Compound & Symmetry & Case & Functional & Remark & Result & measured \\
\hline
CaBaTi$_{2}$O$_{6}$ & Amm2 & - & LDA & - & V/N 12.0 Å3/atom & - \\
CoPdPt$_{2}$N & P4/mmm & - & HSE12s & doubtful: it relaxed to a cell whose proportions differ from the given one's by over 8% & calculated band gap 0.00 eV & - \\
TaNbAsP & Imm2 & - & PBEsol & doubtful & electron-phonon coupling parameter 0.054; mean free path of electrons at 300 K 41.43 nm & - \\
AgCuIn$_{2}$ & Amm2 & - & PBEsol & - & ΔH$_{f}$ 0.03 eV atom⁻¹ & - \\
CuGeF$_{6}$ & P-1 & -1.5% isotropic strain within the (001) plane & PBEsol & - & maximum spin magnetic moment on a single atom 0.749 μ_B; ΔE vs. the undeformed cell 0.697 meV per atom; mean in-plane stress σ$_{∥}$ (positive = tensile) -0.642 GPa & - \\
GaAl$_{2}$Te$_{3}$ & C2/m & - & r2SCAN+D3(BJ) & - & ΔH$_{f}$ -0.44 eV atom⁻¹ & - \\
Sc$_{5}$Al$_{3}$N$_{8}$ & R-3m & - & PET-MAD-S 1.6 (machine-learned potential) & - & ΔH$_{f}$ -1.89 eV atom⁻¹ & - \\
CoIrAg & I4mm & in the CoNiAg lattice & HSE06 & - & calculated band gap 0.00 eV & - \\
TeO$_{2}$ (tellurium(IV) oxide) & C2 & -3% isotropic strain within the (100) plane & r²SCAN & - & calculated band gap 3.57 eV & unstrained TeO2 (P41212): band gap = 3.58 eV (powder, 295 K, diffuse reflectance) \\
CoPdNi$_{4}$ & P2/m & - & HSE06 & doubtful: the cell isn't fully relaxed & V/N 12.4 Å3/atom & - \\
In2BP3 & Imm2 & - & LDA & - & V/N 19.6 Å3/atom & - \\
GeS$_{2}$ (germanium disulphide) & P2$_{1}$/c & - & r2SCAN+rVV10 & - & V/N 24.2 Å3/atom & GeS2 (I-42d): volume = 22.88 Å³/atom (diffraction) \\